Within r2SCAN, Fe2Mn5H13 [R3, rhombohedral] is found to have a formation enthalpy of -0.05 eV per atom. Within r2SCAN, Tl2GaTiAs3O12 [P213, cubic] (temperature: 300) is found to have a κL,c(300 K) from DFT (r2SCAN) + phonon BTE of 0.99 W/m-K. AcKS2 [R-3m, rhombohedral] was studied in HSE06, where its calculated minimum direct band gap equals 3.92 eV and its calculated Eg^SOC equals 3.69 eV. CdBaSiS4 [Ama2, orthorhombic] was studied in r2SCAN, of the electrons alone, at long wavelengths, where its optical anisotropy Δn equals 0.165 and its refraction index equals 2.141. Within PBEsol, Al2NiNb5 [I4/mcm, tetragonal] is found to have a theoretical density of 7.38 g/cm3, a formation energy with respect to competing phases of 60 meV atom⁻¹ and an electronic density of states at the Fermi level N(EF) of 0.74 per eV per atom. Within r2SCAN, the (0001) surface of kagome Sn2Fe3 (remark: perhaps lowered by a distortion) is found to have a specific surface energy of 0.93 J/m2. Within r2SCAN, CsGe2I6 [Fm-3m, cubic] is found to have a net spin moment of 0.00 μ_B/atom. Pt2CoFe [P4/mmm, tetragonal] was studied in r2SCAN, where its theoretical density equals 15.36 g/cm3, its formation energy with respect to competing phases equals -27 meV atom⁻¹, its cohesion energy equals 5.48 eV per atom and its electronic density of states at the Fermi level N(EF) equals 0.42 per eV per atom. The (02-1) surface of K2GeH2 [P-1, triclinic] was studied in r2SCAN (remark: perhaps lowered by a distortion), where its specific surface energy equals 0.15 J/m2. Within r2SCAN+rVV10, Y2SrTe4 [P2/m, monoclinic] is found to have a κ_lat along the a axis at 300 K from the phonon Boltzmann equation in r2SCAN of 3.99 W/m-K, a phonon thermal conductivity along b at 300 K from r²SCAN Boltzmann transport calculations of 4.72 W/m-K, a κL,c(300 K) from DFT (r2SCAN) + phonon BTE of 3.02 W/m-K, a phonon mean-free-path at a normalised accumulated thermal conductivity of 0.5 at 300 K (Peierls–Boltzmann equation, r²SCAN) of 19.1 nm, a direction-averaged phonon thermal conductivity of the isotopically pure crystal at 300 K from the Boltzmann transport equation with r2SCAN of 3.87 W/m-K and a four-phonon scattering fraction for heat-carrying modes at 300 K from the Boltzmann transport equation with r2SCAN of 7.1 %. Within r2SCAN+U, TiCu2Gd2SmLaO10 [P21, monoclinic] (remark: 4f moments left out) is found to have a maximum on-site magnetic moment of 6.84 μB, a μ0M of 0.00 T and a magnetic energy difference ΔE = E_other − EFM (lowest-energy other order) of -75 meV per magnetic atom. In the lab, BiO2 (C2/c) shows a volume of 13.98 Å³/atom (diffraction). Within r2SCAN+rVV10, BiO2 [C2/c, monoclinic] is found to have a volume per atom of 14.0 A^3/atom.